{"formula": "cubic Bi2TiAlO6", "sg": "Fm-3m, cubic", "xc": "SevenNet-0 (machine-learned potential)", "remark": "without LO-TO splitting", "maximum zone-center phonon frequency (no LO-TO splitting) [cm-1]": 703}
{"formula": "TaVO5", "sg": "Cmcm", "xc": "PET-MAD-S 1.6 (machine-learned potential)", "V/N [Å³/atom]": 16.0, "observed": "TaVO5 (Pnma): volume = 16.19 Å³/atom (diffraction)"}